Calculated properties

[r2SCAN+U] NaIn2UI6 (R3): atomic volume = 45 Å3/atom
[DFT-r2SCAN] Mn(BH4)2 (I41/acd): atomic volume = 8 Å3/atom; vs experiment: volume = 8.51 Å³/atom (295 K, diffraction)
[DFT-r2SCAN] CaPd₄ZnAl₂ (R3̄m, No. 166): atomic volume = 17 Å3/atom
[DFT-r2SCAN] CrPd3Au4 (Immm): atomic volume = 16 Å3/atom